orthorhombic FrNa₃I₄ (No. 65) was studied in DFT-r2SCAN, where its cell volume per atom equals 41 A^3/atom.

Within rVV10, rhombohedral Hf₃S₂SeTe₃ (No. 146) (-1% biaxial strain in the (0001) plane) is found to have a cell volume per atom of 27 A^3/atom.

Ir2RhCo2 (Cmcm) was studied in DFT-PBEsol, where its cell volume per atom equals 12 A^3/atom.

cubic Pb₂CdTeO₆ (No. 225) was studied in MACE-MPA-0 (machine-learned potential), where its cell volume per atom equals 15 A^3/atom.

Within TM, α-Ti (P63/mmc) (-1% uniaxial strain along [11-20]) is found to have a cell volume per atom of 17 A^3/atom. When unstrained Ti (P63/mmc) is measured, the volume is 17.66 Å³/atom (diffraction).

Within DFT-r2SCAN, rhombohedral Al₂PSb (No. 160) (-1.2% biaxial strain in the (0001) plane) is found to have a cell volume per atom of 24 A^3/atom.

Within r2SCAN+D3(BJ)-ATM+SOC, rhombohedral Cd₂Hg₃Te₅ (No. 160) is found to have a cell volume per atom of 35 A^3/atom.

SrNi2P2 (I4/mmm) was studied in SevenNet-0 (machine-learned potential), where its cell volume per atom equals 17 A^3/atom.

tetragonal Hf₃ZrSn₂ (No. 115) (-1% biaxial strain in the (001) plane) was studied in PET-OMat-S (machine-learned potential), where its cell volume per atom equals 23 A^3/atom.

hexagonal pentacopper silicide (No. 189) (-3% uniaxial strain along [11-20]) was studied in optB88-vdW, where its cell volume per atom equals 12 A^3/atom.

Within r2SCAN+rVV10, Pb2HgSnSe4 (P2/m) is found to have a cell volume per atom of 27 A^3/atom.

Within DFT-PBEsol, NaLiSe (R-3m) is found to have a cell volume per atom of 20 A^3/atom.

Within DFT-PBEsol, tetragonal Rb₂SeCl₄IBr (No. 107) (-1.2% biaxial strain in the (110) plane) is found to have a cell volume per atom of 30 A^3/atom.

Within DFT-r2SCAN, orthorhombic BaSr₃SbBr₅ (No. 44) (-2.4% biaxial strain in the (010) plane) is found to have a cell volume per atom of 37 A^3/atom.

hexagonal Ba₂AgCuSb₂ (No. 187) was studied in DFT-r2SCAN, where its cell volume per atom equals 31 A^3/atom.

rhombohedral EuOH (No. 166) (-4.5% biaxial strain in the (0001) plane) was studied in PET-OMat-S (machine-learned potential), where its cell volume per atom equals 13 A^3/atom.